Calculated properties

With WC, we obtain for orthorhombic CsRbNiI5 (Imm2) a net spin moment of 0.12 Bohr magnetons per atom.
Calculations on tetragonal triiron aluminide (I4/mmm) with OFR2 yield a net spin moment of 1.49 Bohr magnetons per atom. In experiments on Fe3Al (Fm-3m), the saturation moment per atom is 1.3 μB.
With PBEsol+SOC, we obtain for Mn6PtPd (Fm-3m) a net spin moment of 0.36 Bohr magnetons per atom.
Calculations on orthorhombic VMnIrCo (Pmmm) with N12 yield a net spin moment of 0.30 Bohr magnetons per atom.
With LDA, we obtain for orthorhombic VMnCoPd (Pmmm) (remark: doubtful) a net spin moment of 0.32 Bohr magnetons per atom.
With rSCAN, we obtain for cubic RuNi3 (Pm-3m) (on the lattice of RuPd3) a net spin moment of 1.28 Bohr magnetons per atom.
With r2SCAN, we obtain for Mn2Fe3Ni2 (I4mm) (remark: doubtful: the cells may be in different spin or electronic states, so their differences needn't come from the stated change) a net spin moment of 1.28 Bohr magnetons per atom.
With PBEsol+SOC, we obtain for tetragonal FeNi2Ga (P4/mmm) a net spin moment of 0.76 Bohr magnetons per atom. In experiments on FeNi2Ga (orthorhombic martensite), the saturation moment per atom is 0.792 μB (5 K).
With SCAN+rVV10, we obtain for Mn2O3 (R-3) (-1% biaxial strain in the (0001) plane) a net spin moment of 1.60 Bohr magnetons per atom.
With r2SCAN, we obtain for trippkeite (copper(II) metaarsenite) (+1.5% biaxial strain in the (110) plane) a net spin moment of 0.14 Bohr magnetons per atom. Measurements on unstrained CuAs2O4 (tetragonal trippkeite (schafarzikite type), P42/mbc) find a saturation moment per atom of 0.15 μB (1.85 K, SQUID magnetization).
With rMS-RPBEl, we obtain for PtPd3Fe4 (I4/mmm) (spins alternating (100) planes) a net spin moment of 0.00 Bohr magnetons per atom.
Calculations on Y2FeC (Immm) (spins ferromagnetic) with GAM yield a net spin moment of 0.53 Bohr magnetons per atom.